Calculated properties

- β-Mn2V2O7 (space group C2/m): PBE length of lattice vector a 6.408 angstrom, lattice parameter b 8.775 angstrom, unit-cell edge length c 5.067 angstrom, crystallographic density Dx 3.859 g cm⁻³, average nearest-neighbor distance 1.812 angstrom, lattice parameter β (conventional cell) 102.0 deg [measured: a = 6.71, b = 8.726, c = 4.97 Å (on the paper's own axes), density 3.79 g/cm³ (thortveitite type, pycnometry)]
- BiPO4 (space group Cmcm), +0.75% biaxial strain in the (010) plane: PET-OMat-S (machine-learned potential) E(ε) − E(0) 0.924 meV/atom, mean in-plane stress (negative in compression) 1.406 GPa
- NaMgP (space group P4/nmm): PBEsol mean atomic volume 21.1 Å³/atom
- BN (space group P-6m2): PBEsol mean atomic volume 5.8 Å³/atom [measured: BN (F-43m): volume 5.91 Å³/atom (diffraction)]
- Rb4ZrPtBr12 (space group P-3m1): HSE06 calculated Eg^dir 2.521 eV
- Cd4Se3Te (space group P3m1), -3% uniaxial strain along [0001]: HSE06 calculated energy band gap 1.10 eV
- cubic CsPbCl3 (space group Pm-3m): LDA mean atomic volume 33.4 Å³/atom [measured: volume 35.22 Å³/atom (diffraction)]
- ZrTiCl8 (space group P2), +1% biaxial strain in the (001) plane: r²SCAN+D3(BJ) calculated energy band gap 2.74 eV
- Cs2Pb2Br3I3 (space group Cmmm), +0.75% biaxial strain in the (010) plane: PBEsol electron effective mass 0.16 m₀
- Ba5Nb4MnO15 (space group R-3m): PBE+U mean atomic volume 14.4 Å³/atom
- NaBaZrBiO6 (space group P4_2/mmc): PBE formation energy per atom -2.20 eV atom⁻¹
- TiSiO4 (space group P21): rSCAN calculated Eg^dir 4.555 eV
- W4Mo3N7 (space group P3m1): revTPSS (remark: doubtful: it includes the strain energy of another functional's geometry) E − E(P-6m2 order, 21% unlike pairs) 5.916 meV/atom
- Co3PdGeSi3 (space group Pm): PET-OMat-S (machine-learned potential) polycrystalline shear modulus in the Voigt-Reuss-Hill approximation 74.43 GPa, Young's modulus (Voigt–Reuss–Hill average) 194.6 GPa, Poisson's ratio (Hill) 0.307, longitudinal wave velocity of the polycrystalline aggregate 6.155 km s⁻¹, transverse elastic wave velocity in the polycrystal 3.248 km s⁻¹, θD from elastic constants 460.4 K
- BaSrV2O6 (space group P4/mmm): PET-OMat-S (machine-learned potential) elastic stiffness c44 97.59 GPa
- Si-XII: PBEsol0 calculated Eg^dir 1.721 eV [measured: Si (diamond, Fd-3m): smallest direct gap 3.4 eV (approximate)]
- wurtzite CdTe: r²SCAN+D3(BJ) electron effective mass 0.10 m₀ [measured: CdTe (F-43m): electron mass 0.11 m_e (298 K)]
- MgCdS2 (space group P3m1), -0.5% uniaxial strain along [1-100]: PBE mean atomic volume 24.5 Å³/atom
- CeAgSb2 (space group P4/nmm): PBEsol maximum local spin moment 0.525 μ_B [measured: ordered moment 0.33 μB (tetragonal ZrCuSi2 type, for Ce, neutron powder diffraction)]
- InGaS2 (space group P6_3mc), on the lattice of InGaSe2: PBE+D3(BJ) average nearest-neighbor distance 2.492 angstrom, average nearest-neighbor distance at the 3-coordinate S site 2.492 angstrom
- HfCoSi (space group F-43m): SevenNet-0 (machine-learned potential) formation energy per atom -0.72 eV atom⁻¹
- NbTa (space group P4/mmm): PET-OMat-S (machine-learned potential) (remark: without LO-TO splitting) highest phonon wavenumber at q = 0 (without LO–TO splitting) 166 cm^-1
- SnSe2, 2D sheet, +6% biaxial strain in its plane: PET-OMAD-S (machine-learned potential) frequency of the lowest Γ-point optical mode (negative values denote imaginary frequencies) 107.7 cm^-1
- Ga2Al2SbPAs2 (space group Aem2): r2SCAN mean atomic volume 23.6 Å³/atom